First-principles data

formula	space group	system	method	result	measured
InKS	Cmcm, orthorhombic	-	PBEsol	volume 28.1 Å³/atom	-
Sr2NiAuAl4	Amm2	-3% biaxial strain in the (001) plane, other dimensions held	MACE-MPA-0 (machine-learned potential)	energy relative to the unstrained cell 23.66 meV/atom; mean in-plane stress, positive in tension -6.139 GPa	-
Fe2GePY	I4mm, tetragonal	uniaxial [110] strain of -1.2%	TPSS	density of states within about 0.2 eV of the Fermi level 0.569 states/eV per atom	-
Ga2MgO4	Pnma, orthorhombic	-	r²SCAN	mean electron mass 0.28 m_e	-
CrV4	R-3m, rhombohedral	uniaxial [0001] strain of -1%	LDA	density of states within about 0.2 eV of the Fermi level 1.437 states/eV per atom	-
Cd2PbS3	P3m1, trigonal	-	PBEsol	energy of formation -0.49 eV/atom	-
AlCo4Mn2Sn	R-3m, rhombohedral	-	optB88-vdW	net moment 1.13 μB/atom	-
CaRuPb2O6	R3	R3 order with 43% unlike pairs	r2SCAN+rVV10	net moment 0.21 μB/atom	-
PSiTe2Ti2	P-4m2, tetragonal	-	optB88-vdW	volume 20.7 Å³/atom	-
IrNi2Si4	R-3m	-	GFN1-xTB (tight binding)	shear modulus (Hill average) 34.38 GPa; Young's modulus (Hill average) 90.55 GPa; elastic constant C11 139.6 GPa; elastic constant C12 68.09 GPa; elastic constant C13 47.19 GPa; elastic constant C33 139.0 GPa	-
Ba4BiO6	R-3c	-	HSE06	volume 19.0 Å³/atom	-
B2 PuSb	-	-	LDA	volume 24.3 Å³/atom	PuSb (Fm-3m): volume = 30.15 Å³/atom (diffraction)
CdHgSeTe	Pmn21, orthorhombic	-	MGGAC	theoretical smallest direct gap 0.865 eV	-
AgSbSn	P3m1, trigonal	(0001) in-plane biaxial strain of +1%, no out-of-plane cell relaxation	WC	density of states within about 0.2 eV of the Fermi level 0.473 states/eV per atom; mean Fermi velocity 8.307 10⁵ m/s	-
CoMnZn2	I4/mmm, tetragonal	-	LDA	density of states within about 0.2 eV of the Fermi level 0.588 states/eV per atom; mean Fermi velocity 4.224 10⁵ m/s; spin polarisation near the Fermi level -37.09 %; largest spin moment on one atom 2.882 μB; magnetocrystalline anisotropy (positive for an easy axis) 0.103 meV/atom; magnetocrystalline anisotropy per volume (positive for an easy axis) 1.423 MJ/m³	-
GaMg3Y4	P4/mmm, tetragonal	+4.5% biaxial strain parallel to (001)	PET-OMat-S (machine-learned potential)	volume 27.2 Å³/atom	-